{"compound": "BaAg₂SiTe₂S₂", "space_group": "No. 5", "method": "r2SCAN+rVV10", "electron effective mass m_e* along the b direction [m0]": 0.43, "out-of-plane (⊥ ab) electron effective mass m* [m0]": 0.48, "electron effective mass m_e* along the a direction [m0]": 0.64}
{"compound": "ZnMnTi(PO₄)₃", "space_group": "No. 9", "method": "r2SCAN+U", "on-site magnetic moment m_Mn [μ_B]": 3.29}
{"compound": "lanthanum aluminate", "space_group": "No. 63", "method": "r2SCAN", "G-modulus [GPa]": 59.1, "elastic modulus [GPa]": 152, "Poisson's ratio": 0.29, "mass density [g/cm^3]": 4.80, "modulus of hydrostatic compression [GPa]": 117, "A^U": 0.41, "observed": "LaAlO3 (R-3c): bulk modulus 195.8 GPa (average of Carpenter et al.'s measured elastic constants); LaAlO3 (pseudocubic perovskite, R-3c): density 6.51 g/cm³ (single crystal, 298 K)"}
{"compound": "AgZn₂MnS₄", "space_group": "No. 121", "method": "r2SCAN", "volume scaling exponent of the magnetic moment": 0.49, "modulus of hydrostatic compression [GPa]": 69.8}
{"compound": "RbTl3Cr2Cl9", "space_group": "P-3m1", "method": "r2SCAN+U+rVV10", "magnetic polarization J [T]": 0.19}
{"compound": "barium vanadium sulfide", "space_group": "No. 62", "method": "r2SCAN", "DOS effective mass m_d* of the conduction band [m0]": 2.5, "effective density of states in the conduction band at 300 K [per cm³]": 9.7e+19, "E(next same-spin CB) − E(lowest CB) [eV]": 0.00, "energy separation to the opposite-spin conduction band minimum [eV]": 0.34, "hole effective mass [m0]": 4.4, "valence-band density-of-states effective mass [m0]": 7.5}
{"compound": "C₁₄H₂₄AuKN₂O₆S₂", "space_group": "No. 2", "method": "r2SCAN+rVV10", "mean K Bader volume [Å³]": 19.4, "mean Au Bader volume [Å³]": 29.0, "mean C Bader volume [Å³]": 7.9, "mean O Bader volume [Å³]": 13.0, "mean N Bader volume [Å³]": 21.8, "mean H Bader volume [Å³]": 6.9}
{"compound": "CaScNi10", "space_group": "Pmmm", "method": "r2SCAN", "mean atomic volume [Å³/atom]": 12.9}